Simulation summary

crystal; symmetry; case; theory; remark; result; observed
SnBiSbTe4; -; ultrathin sheet; DFT-PBEsol; -; EA 4.4 eV; -
germanium(II) selenide; -; ultrathin sheet; WC; -; mh* (harmonic average over directions) 0.208 m_e; -
Ti2Co2NiSi4; P3m1, #156; under biaxial strain of +0.75% in the (11-20) plane; DFT-PBEsol; -; "N(E) within ~0.2 eV of EF 0.511 states/eV per atom; total energy per atom referenced to zero strain 1.004 meV/atom; mean in-plane normal stress in the tension-positive convention 1.788 GPa"; -
palladium diselenide; Pa-3, #205; -; rev-vdW-DF2; -; N(E) within ~0.4 eV of EF 0.565 states/eV per atom; -
HfSi3O8; C2, #5; -; DFT-HSE06; -; calculated energy band gap 6.9 eV; -
Sr4Al2PN; Amm2, #38; -; DFT-PBE; -; N(E) within ~0.2 eV of EF 0.468 states/eV per atom; -
K2Zn6O7; P42/mnm; -; MACE-MPA-0 (machine-learned potential); -; mean atomic volume 14 A^3/atom; K2Zn6O7 (P42nm): volume = 13.20 Å³/atom (diffraction)
LiSi2C4; Amm2, #38; -; PET-OMAD-S (machine-learned potential); without LO-TO splitting; highest Γ-point phonon frequency 1308 cm⁻¹; -
Sb2Te3; R-3m; -; SevenNet-0+D3(BJ) (machine-learned potential); -; "GH 12.20 GPa; E_Hill 33.45 GPa; elastic stiffness constant C11 62.70 GPa; elastic stiffness constant C12 31.09 GPa; elastic stiffness constant C13 36.34 GPa; elastic stiffness constant C33 56.93 GPa"; shear modulus = 18 GPa (polycrystal, 300 K, resonant ultrasound), Young's modulus = 45 GPa (polycrystal, 300 K, resonant ultrasound)
TiHfCO; R3m, #160; -; DFT (LDA); doubtful: it includes the strain energy of another functional's geometry; enthalpy of formation -2.0 eV per atom; -
LaZn3Si2; P6/mmm, #191; -; PET-OMAD-S (machine-learned potential); -; "GH 26.87 GPa; E_Hill 72.43 GPa; elastic stiffness constant C11 112.7 GPa; elastic stiffness constant C12 58.92 GPa; elastic stiffness constant C13 56.70 GPa; elastic stiffness constant C33 148.2 GPa"; -
In2PAs; P-4m2; at 1 GPa; DFT-HSE06; -; calculated minimum direct energy gap 1.054 eV; -
TaNiAl2; I4/mmm, #139; -; DFT-PBEsol; -; "N(E) within ~0.2 eV of EF 0.821 states/eV per atom; ⟨vF⟩ 2.673 10⁵ m/s"; -
Ga7N6As; R3m, #160; -; GFN1-xTB (tight binding); -; mean atomic volume 14 A^3/atom; -
Mg3ZnO4; Pm-3m, #221; sheared by +1.5% between the [001] and [110] axes; DFT-PBEsol; without LO-TO splitting; highest Γ-point phonon frequency 517 cm⁻¹; -
chromium oxide bromide; -; ultrathin sheet, in-plane εxx = εyy = -3%; optB86b-vdW; -; EA 4.5 eV; -